{"formula": "C6H8F4Hg2N2", "sg": "P-1", "xc": "r2SCAN+D4", "remark": "doubtful", "hole mass (harmonic mean over directions) [m_e]": 1.803}
{"formula": "UGa", "sg": "Cmmm, No. 65", "case": "starting from the Cmcm structure", "experimental value": "UGa (Cmcm): volume 21.03 Å³/atom (diffraction)", "xc": "LDA", "remark": "doubtful", "volume [Å³ per atom]": 18.6}
{"formula": "KLaSn2O6", "sg": "P4/mmm, No. 123", "xc": "GGA-PBEsol", "calculated smallest direct gap [eV]": 2.013}
{"formula": "LaCoPtSi2", "sg": "P4/nmm, No. 129", "case": "non-spin-polarized", "xc": "LDA", "volume [Å³ per atom]": 16.4}
{"formula": "hexagonal ZrO", "sg": "P-62m", "case": "+0.5% biaxial strain in the (0001) plane", "experimental value": "unstrained ZrO (Fm-3m): volume 12.33 Å³/atom (diffraction)", "xc": "r²SCAN", "volume [Å³ per atom]": 13.0}
{"formula": "Sc2CdGeO5", "sg": "P3m1, No. 156", "xc": "LDA", "remark": "doubtful: it includes the strain energy of another functional's geometry", "energy of formation [eV per atom]": -2.52}
{"formula": "Co3Mo2Al", "sg": "P4/mmm, No. 123", "xc": "r²SCAN", "bulk modulus [GPa]": 252}
{"formula": "Mo2Mn", "sg": "I4/mmm, No. 139", "xc": "LDA", "remark": "not the ground state", "density of states within about 0.2 eV of the Fermi level [states/eV per atom]": 1.278, "mean Fermi velocity [10⁵ m/s]": 3.756, "spin polarisation near the Fermi level [%]": 20.22, "largest spin moment on one atom [μB]": 0.440}